Computed values

r2SCAN+rVV10 gives PbSe in Cmcm, no. 63 a density ρ of 8.324 g/cm3, an avg. NN distance rNN of 2.813 Å, a lattice parameter along the a axis of 4.282 Å, a b-axis length of 12.02 Å, a c lattice constant of 4.439 Å and a ⟨d⟩ from the Se site to its 5 NNs of 3.031 Å. In the lab, PbSe (Fm-3m) shows a density of 8.15 g/cm³ (300 K).

HSE06 predicts that La6Co2Pd in P-31c, no. 163 has a DOS within ~0.4 eV of EF of 0.821 states/eV per atom.

PBEsol gives Ba2Ru4As3P in Amm2, no. 38 a bulk modulus B0 of 89 GPa.

r2SCAN gives Pd3Se4 in Fd-3m, no. 227 (fixed Mn3Se4 cell) a bulk modulus B0 of 73 GPa.

r2SCAN gives HfZrGe2O8 in C2/m, no. 12 a density ρ of 6.816 g/cm3, an avg. NN distance rNN of 1.935 Å, a lattice parameter along the a axis of 9.308 Å, a b-axis length of 6.113 Å, a c lattice constant of 4.651 Å and a ∠(a, c) of the conventional cell of 91.28 degrees.

HSE06+D3(BJ) predicts that TaSn2S4Se2 in P3m1, no. 156 has a calculated VBM–CBM gap of 0.0 eV.

r2SCAN predicts that ZnAu2Ga in P63/mmc, no. 194 (fixed MgAu2Ga cell) has a DOS within ~0.2 eV of EF of 0.193 states/eV per atom.

PBEsol predicts that ScIrCoGe in F-43m, no. 216 (under an applied pressure of 15 GPa) has an atomic volume of 13 Å³/atom.

r2SCAN gives MgAg2SiTe4 in I-42m, no. 121 (ε_[110] = -0.5%, uniaxial) a direction-averaged hole mass mh (harmonic mean) of 0.291 m_e, an elastic strain energy of 0.106 meV per atom and a longitudinal stress in uniaxial tension (+) or compression (−) of -0.206 GPa.

r2SCAN gives RbCoCrF6 in P312, no. 149 a largest atomic spin magnetic moment of 2.857 μ_B.

WC gives BiInS3 in R3m, no. 160 a calculated direct band gap of 1.237 eV. As measured, BiInS3 (Pnma) has a band gap of 1.3 eV (film, 500 nm, optical absorption).

MACE-MPA-0+D3(BJ) (machine-learned potential) gives BaSrCa2As2O in I4mm, no. 107 an E_form of -1.8 eV per atom.

TASK gives Sr2ZrO2Se2 in I4/mmm, no. 139 an absorption edge at α = 10 μm⁻¹ of 3.520 eV, a reflectance at 589 nm of 15.35 %, an index of refraction at 589 nm of 2.288, an optical constant k at λ = 589 nm of 0.000, an index of refraction at 193 nm of 2.605 and an optical constant k at λ = 193 nm of 1.200.

PET-OMAD-S (machine-learned potential) predicts that Cu6ZnGa in P-6m2 has an E_form of -0.1 eV per atom.

PET-MAD-S 1.6 (machine-learned potential) predicts that In3AlN2As2 in P3m1, no. 156 (remark: doubtful: the cell is unstable against strain in DFT) has an elastic constant C44 of 28.59 GPa, a Poisson's ratio (Voigt–Reuss–Hill average) of 0.378 and a theoretical Vickers hardness (Hv, empirical model) of 3.381 GPa.

PBEsol gives BaCd2 in Imma a ΘD (elastic) of 125.1 K.